When AuCu3 (Pm-3m) is measured, the volume is 13.08 Å³/atom (diffraction). EAM (force field) predicts that AuCu3 (I4/mmm) has a volume of 13 Å³/atom.
r2SCAN meta-GGA gives Sc2Co3In (P6_3/mmc) a transverse speed of sound in a polycrystal of 2.213 km/s and an elastic Debye temperature of 295.1 K.
rSCAN predicts that RuCo3Ag (R3m) has a net moment of 1.3 μB/atom.
MACE-MPA-0 (machine-learned potential) gives La2Sc4P2S (Cm) a volume of 23 Å³/atom.
DFT-LDA predicts that FeIr8 (I4/mmm) has a density of states within about 0.2 eV of the Fermi level of 0.967 states/eV per atom, a spin polarisation near the Fermi level of 8.14 % and a largest spin moment on one atom of 2.147 μB.
DFT (PBEsol) gives Bi3As5Te6 (Pm) (+1% biaxial strain in the (001) plane) an energy relative to the unstrained cell of 1.402 meV/atom and a mean in-plane stress, positive in tension of 0.800 GPa.
DFT-LDA gives Nb5Ta4Co (P4/mmm) (on the lattice of Nb5Mo4Co) a density of states within about 0.2 eV of the Fermi level of 1.144 states/eV per atom.
r2SCAN+rVV10 predicts that ReMn2Ga (Fm-3m) has a mean Fermi velocity of 2.734 10⁵ m/s.
r2SCAN meta-GGA predicts that Sc2TaFe (Imm2) has a density of states within about 0.2 eV of the Fermi level of 0.562 states/eV per atom, a mean Fermi velocity of 3.526 10⁵ m/s, a shear modulus (Hill average) of 67.43 GPa, a Young's modulus (Hill average) of 167.8 GPa, a Poisson's ratio (Hill average) of 0.244 and a longitudinal speed of sound in a polycrystal of 5.155 km/s.
r2SCAN+rVV10 gives PdS6Br2 (P-1) (+1% uniaxial strain along [001], other dimensions held) a mean distance to the nearest neighbour of 2.178 Å, a shortest distance from S to its first shell of neighbours of 2.041 Å and a longest distance from S to its first shell of neighbours of 2.300 Å.
HSE06 hybrid DFT predicts that MgZn5Se2Te4 (P3m1) (+2.4% biaxial strain in the (0001) plane, other dimensions held) has a theoretical band gap of 1.6 eV.
PET-MAD-S 1.6 (machine-learned potential) gives CaWS4 (I4_1/a) a bulk modulus of 44 GPa.
MACE-MPA-0 (machine-learned potential) gives BaSr2CdTe4 (P2/m) a volume of 37 Å³/atom.
HSEsol predicts that Au4Ag3CdIn (P-1) (P-1 order with 100% unlike pairs) (remark: doubtful: it includes the strain energy of another functional's geometry) has an energy relative to the Cm order of -1.477 meV/atom.
DFT (PBEsol) predicts that WCrNi (Imma) (+2% biaxial strain in the (010) plane) has a theoretical band gap of 0.0 eV.
DFT-LDA gives Mn2Co3PtNi2 (Pmm2) a net moment of 1.3 μB/atom.
N12 predicts that Ca2MnRh3 (R-3m) has a density of states within about 0.4 eV of the Fermi level of 0.840 states/eV per atom and a largest spin moment on one atom of 3.021 μB.
DFT-LDA gives LaBi (P4/mmm) (remark: doubtful) a density of states within about 0.2 eV of the Fermi level of 0.503 states/eV per atom and a mean Fermi velocity of 3.466 10⁵ m/s.
r2SCAN meta-GGA gives RbNa2VO4 (I-42m) an energy of formation of -2.4 eV/atom.
Experimentally, CO2 (Pa-3) has a volume of 14.82 Å³/atom (150 K, diffraction). DFT-LDA predicts that CO2 (Pbcn) has a volume of 12 Å³/atom.
LDA (VWN) predicts that NaCuCdS2 (P3m1) (remark: doubtful: the result may owe much to the strain of another method's geometry) has a theoretical band gap of 0.0 eV.
HSE06+D3(BJ) gives CH7N7O4 (Pc) (+3.6% biaxial strain in the (001) plane, other dimensions held) (remark: doubtful) a hole mass (harmonic mean over directions) of 5.575 m_e.
r2SCAN meta-GGA predicts that Al3PAs2 (P-3m1) has a density of states within about 0.2 eV of the Fermi level of 0.315 states/eV per atom.
MACE-MPA-0 (machine-learned potential) predicts that NdAs2O4Cl (P4/mmm) (remark: without LO-TO splitting) has a top optical phonon of 516 cm-1.
r2SCAN meta-GGA predicts that PbHgSe2 (R-3m) has a density of 8.876 g/cm³, a mean distance to the nearest neighbour of 2.946 Å, a lattice constant a of 4.238 Å, a lattice constant c of 20.41 Å and a shortest distance from Pb to another atom of 3.055 Å.
AM05 predicts that ScAu6Zn (C2/m) (P4/mmm order) has a density of states within about 0.4 eV of the Fermi level of 0.484 states/eV per atom.
DFT (PBEsol) gives GaAl3B2N6 (P3m1) (at 10 GPa) a volume of 9 Å³/atom.
r2SCAN meta-GGA gives Ti4CrMoFe2 (P4/mmm) (remark: doubtful: the cells may be in different spin or electronic states, so their differences needn't come from the stated change) an energy of formation of 0.0 eV/atom.
DFT (PBEsol) predicts that In2PbMnCl6 (R-3) has an energy of formation of -1.0 eV/atom.
DFT (PBEsol) gives NaBiS2 (Cmmm) (remark: doubtful) a hole mass (harmonic mean over directions) of 1.097 m_e.
rVV10 predicts that C10H6O2 (P-1) (at 0.5 GPa) has a mean electron mass of 2.05 m_e.
GW (G0W0@r2SCAN) gives Mo2VReTe8 (Imm2) (-1% biaxial strain in the (010) plane) a theoretical band gap of 1.0 eV.